According to PBEsol, RuIrSi<sub>4</sub> (R-3m, #166) has a ΔH<sub>f</sub> of -0.4 eV/atom.

At the RPBE level, YTaO<sub>4</sub> (P2<sub>1</sub>/c, #14) (remark: doubtful: it includes the strain energy of another functional's geometry) shows a ΔH<sub>f</sub> of -3.0 eV/atom. Experimentally, YTaO4 (M' monoclinic, P2/c) has a formation enthalpy of -2067 kJ/mol (powder, 298 K, oxide melt solution calorimetry with literature oxide enthalpies).